{"formula": "Ti3GeC2 MAX phase", "xc": "optB88-vdW", "orientation-averaged shear modulus G [GPa]": 128, "aggregate Young's modulus [GPa]": 310, "isotropic Poisson's ratio": 0.210, "C11 [GPa]": 355, "C12 [GPa]": 93.9, "C13 [GPa]": 94.8, "observed": "shear modulus 142 GPa (300 K, ultrasonic pulse echo), Young's modulus 347 GPa (polycrystal, 298 K, resonant ultrasound spectroscopy), Poisson's ratio 0.196 (polycrystal, 298 K, resonant ultrasound spectroscopy)"}